{"compound": "NaCl-type BaO", "method": "DD-r2SCANH", "calculated VBM–CBM gap [eV]": 4.18, "observed": "band gap = 3.8 eV (cubic, 300 K)"}
{"compound": "BaSbAs", "space_group": "Amm2", "system": "at 3 GPa", "method": "HSEsol", "calculated VBM–CBM gap [eV]": 0.00}
{"compound": "CsSrCO₃F", "space_group": "P6̄m2", "method": "DD-RSH-CAM", "calculated VBM–CBM gap [eV]": 9.07}
{"compound": "TiNbWAl", "space_group": "P4mm", "system": "at 7.5 GPa", "method": "HSE06", "calculated VBM–CBM gap [eV]": 0.00}
{"compound": "TaTiNb4Si4", "space_group": "P4/m", "system": "+1% biaxial strain in the (001) plane", "method": "r2SCAN", "calculated VBM–CBM gap [eV]": 0.00}
{"compound": "4H-SnS₂", "system": "+5.4% shear strain between [0001] and [1-100]", "method": "GW (G₀W₀@r2SCAN)", "calculated VBM–CBM gap [eV]": 2.48, "observed": "unstrained SnS2 (4-layer polytype, P63mc): band gap = 2.22 eV (optical absorption)"}
{"compound": "Ti₃S₅O", "space_group": "P31m", "method": "HSEsol", "calculated VBM–CBM gap [eV]": 1.17}
{"compound": "hcp Au", "space_group": "P63/mmc", "method": "HISS", "calculated VBM–CBM gap [eV]": 0.00, "observed": "Au (Fm-3m): band gap = 0 eV (a metal, no gap)"}